Simulation summary

rVV10 predicts that triclinic C6H5IN2 (space group P-1) has a volume of 13.2 Å³ per atom.
r²SCAN predicts that cubic FeRbCl3 (space group Pm-3m) (-0.75% uniaxial strain parallel to [001]) (remark: doubtful: the cell isn't fully relaxed) has a magnetic moment of 0.00 μB per atom.
PET-OMat-S (machine-learned potential) predicts that tetragonal Zn2Ni4Ti3Hf3 (space group I4mm) (I4mm ordered phase, 78% dissimilar pairs) has an energy relative to the I4/mmm order with 100% unlike pairs of 2.398 meV/atom.
r²SCAN predicts that tetragonal La4O3 (space group I4/mmm) (biaxially strained by +1% in the (001) plane) has a volume of 20.0 Å³ per atom.
r2SCAN+D3(BJ) predicts that beta-O (space group R-3m) (remark: doubtful: two programs disagree under rVV10) has a volume of 18.2 Å³ per atom.
HSE predicts that tetragonal Al5Pt2Ta (space group I4/mmm) has a formation energy of -0.71 eV per atom.
TM predicts that monoclinic Ag3Pd3CaSr2Ba3 (space group C2) (biaxially strained by +2% in the (100) plane) has a density of states within about 0.4 eV of the Fermi level of 0.535 states/eV per atom.
PBEsol+DMFT gives cubic Ni8N (space group Fm-3m) a largest lasting moment of a d shell in the paramagnet of 0.557 μB, a largest instantaneous moment of a d shell of 1.060 μB and a mass enhancement of the quasiparticles of 2.402.
r2SCAN+rVV10 gives monoclinic Ga2CuLiSe2S2 (space group C2) a calculated smallest direct gap of 1.704 eV.
HSE predicts that trigonal Sn2Pb4Se5Te (space group P3m1) (shear strain of +2.4% between the [1-100] and [11-20] directions) has a calculated smallest direct gap of 0.328 eV.
LDA gives tetragonal Mo7Cr (space group P4/mmm) a density of states within about 0.2 eV of the Fermi level of 0.647 states/eV per atom.
MACE-MPA-0 (machine-learned potential) predicts that D019 Fe3Ge (space group P63/mmc) has a volume of 12.1 Å³ per atom. Experimentally, it has a volume of 12.21 Å³/atom (diffraction).
evGW0@r2SCAN predicts that tetragonal AuRb5O2Se (space group P4/mmm) has a calculated smallest direct gap of 2.780 eV.
PET-OMat-S (machine-learned potential) gives orthorhombic Cu3Pt (space group Pmm2) a volume of 13.0 Å³ per atom.
optPBE-vdW gives Ir3Co4Ni (space group P4mm) a magnetic moment of 0.73 μB per atom.
HSE gives In2HfBr2I4 (space group C2/m) (+3% biaxial strain in the (100) plane) a calculated smallest direct gap of 3.025 eV, an energy relative to the unstrained cell of 3.430 meV/atom and a mean in-plane stress, positive in tension of 0.371 GPa.
r2SCAN+SOC gives Ti5WMn4 (space group P4/mmm) (at 4 GPa) a volume of 13.3 Å³ per atom.
MACE-MPA-0+D3(BJ) (machine-learned potential) gives trigonal InSiS3 (space group P-31m) (+2% uniaxial strain parallel to [1-100]) an energy relative to the unstrained cell of 2.507 meV/atom and a uniaxial stress, positive in tension of 1.820 GPa.
GGA-PBEsol gives orthorhombic TaScN2O (space group Fmmm) a calculated smallest direct gap of 0.732 eV.
vdW-DF3-opt2 gives tetragonal PdTi5 (space group P4/mmm) (-0.8% uniaxial strain parallel to [001]) a density of states within about 0.2 eV of the Fermi level of 1.315 states/eV per atom.
WC gives orthorhombic Zr2CaBaO6 (space group Amm2) an electron effective mass of 0.70 electron masses.
HSE predicts that monoclinic ScNa2PSe2S2 (space group P2/m) has a formation energy of -1.07 eV per atom.
PET-OMat-S (machine-learned potential) gives fergusonite TaLuO4 (space group C2/c) (biaxially strained by +2% in the (100) plane) a volume of 12.3 Å³ per atom. In experiments on unstrained TaLuO4 (P2/c), the volume is 11.92 Å³/atom (diffraction).
HSE gives monoclinic Al4CdAs2P2S (space group Pm) a volume of 22.2 Å³ per atom.
BEEF-vdW predicts that orthorhombic CdZn4Hf6Si (space group Cmmm) (remark: doubtful: it includes the strain energy of another functional's geometry) has a formation energy of -0.16 eV per atom.
GGA-PBEsol predicts that cubic InCo7 (space group Fm-3m) has a spin polarisation near the Fermi level of -74.91 %, a shear modulus (Hill average) of 75.53 GPa, a Young's modulus (Hill average) of 200.4 GPa, an elastic constant C11 of 247.4 GPa, an elastic constant C12 of 165.8 GPa and an elastic constant C44 of 114.0 GPa.
BEEF-vdW predicts that Sr2Cu3O5 (space group Immm) (remark: doubtful: it includes the strain energy of another functional's geometry) has a formation energy of -1.48 eV per atom.
r²SCAN gives FeCo2Ir2ZnGa2 (space group P4mm) a formation energy of -0.29 eV per atom.
r²SCAN predicts that YNiGe (space group P63/mmc) has a formation energy of -0.82 eV per atom.
HSE06+D3 predicts that triclinic C7H9NO2Se (space group P1) (+1.2% uniaxial strain parallel to [001]) has a volume of 10.0 Å³ per atom.
HSE gives tetragonal SnCoMg (space group P4/nmm) a magnetic moment of 0.60 μB per atom.
GGA-PBEsol predicts that ZnTe (space group P63/mmc) (at 6 GPa) has a calculated band gap of 0.00 eV. Experiment gives ZnTe (cubic, F-43m) at ambient pressure a band gap of 2.25 eV (300 K).